Calculated properties

As measured, unstrained NiSi (Pnma) has a volume of 12.09 Å³/atom (diffraction).
Q: What does GGA-PBE give for MnP-type NiSi (Pnma) (+1.2% uniaxial strain along [001])?
A: The average volume per atom is 12 A^3/atom.

Task: estimate the DFT-LDA result for ScInN2 (P3m1, No. 156).
Answer: average volume per atom 14 A^3/atom